| Crystal | Symmetry | experimental value | Functional | Result |
|---|---|---|---|---|
| S$_{18}$Cl$_2$ | C2 | - | r2SCAN+D4 | density 2.01 g/cm³; energy above competing phases 22 meV/atom |
| V$_2$TiB$_2$ | Pmc2$_1$ | - | r2SCAN | net magnetic moment 0.00 μB per atom |
| FeCdF$_4$ | C2/c | - | r2SCAN+U | energy above competing phases 29 meV/atom |
| Rb2KYBr6 | P21/c | - | r2SCAN+rVV10 | formation energy -2.09 eV per atom |
| SiB$_3$ | Cmmm | SiB3 (Imma): band gap = 2.0 eV (diffuse reflectance) | r2SCAN | calculated band gap 0.00 eV |
| IrMgF$_7$ | Imma | - | r2SCAN | density 4.32 g/cm³; energy above competing phases 9 meV/atom; cohesive energy 4.04 eV/atom |
| Ag$_3$CsO$_2$ | P$\bar{3}$m1 | - | AFQMC on cohesion (against r2SCAN+rVV10) | correction by AFQMC to the cohesive energy -0.26 eV per atom |
| RuCoLaAs$_2$ | Cccm | - | r2SCAN | bulk modulus 109 GPa |
| millerite (NiS) | R3m | volume = 14.02 Å³/atom (diffraction) | PBE | volume 13.9 Å³ per atom |
| GaSe$_3$S$_3$Cl$_3$ | C2/m | - | r2SCAN+D4 | net magnetic moment 0.00 μB per atom |
| FeLiP$_3$O$_9$ | P1 | - | r2SCAN+U | volume 15.0 Å³ per atom |
| CoCsSe$_2$ | Immm | - | r2SCAN+rVV10 | density 4.77 g/cm³; energy above competing phases 30 meV/atom; cohesive energy 3.55 eV/atom |